Calculated properties

We ran PET-MAD-S 1.6 (machine-learned potential) on vacancy-ordered double perovskite Cs2TeBr6 in Fm-3m (+1.5% uniaxial strain along [001]) and found that its volume is 38 Å³ per atom. Measurements on unstrained Cs2TeBr6 (Fm-3m) find a volume of 35.85 Å³/atom (diffraction).
We ran AM05 on Ga2SrTe4 in Cccm, orthorhombic and found that its volume is 33 Å³ per atom. Experiment gives it a volume of 32.54 Å³/atom (diffraction).
When Ga2Cu2La in P4/nmm, tetragonal is calculated with r²SCAN, the volume is 18 Å³ per atom.
When Hf6PtSn in P-3 is calculated with GGA-PBEsol, the volume is 20 Å³ per atom.